[HSE06@PBE] R-Nb2O5 (C2/m): calculated bandgap = 4.08 eV [expt.: Nb2O5 (phase not stated): band gap = 3.4 eV (approximate)]
[PBEsol] Ca2SiO4 (P21/c), -1.5% uniaxial strain along [100]: calculated bandgap = 4.79 eV
[PBE] HfW3S4O4 (Cmmm): calculated bandgap = 0.00 eV
[PBEsol] zirconium disulfide (P4₂/nmc): calculated bandgap = 0.71 eV [expt.: ZrS2 (1T, P-3m1): band gap = 1.68 eV]
[GW (G0W0@PBE)] CuAu-ordered AlGaAs₂ (P4̄m2), uniaxial strain ∥ [100]: +1%: calculated bandgap = 1.79 eV
[PBE] GeSi₃C (Cm), biaxially strained by +2% in the (001) plane: calculated bandgap = 0.00 eV
[PBEsol] AuCuSn2 (Imm2), -1.5% uniaxial strain along [010]: calculated bandgap = 0.00 eV
[TPSS] Sn2Ge5Si (I-42m), +2% biaxial strain in the (001) plane: calculated bandgap = 0.00 eV
[PBEsol] GaVCSn (P3m1): calculated bandgap = 0.00 eV
[RPBE] VHfSSe₃ (P3m1): calculated bandgap = 0.00 eV
[PBE+D3] Cs₂SnBrI₅ (I4mm), biaxially strained by +1.2% in the (001) plane (remark: doubtful: the gap is so narrow that the bands may be crossed or inverted): calculated bandgap = 0.05 eV [expt.: Cs2SnBrI5 (alloy, Fm-3m): optical gap = 1.38 eV (film, UV-vis-NIR absorption edge)]
[HSE06] Ca₂TiSiO₆ (P4/mmm): calculated bandgap = 3.30 eV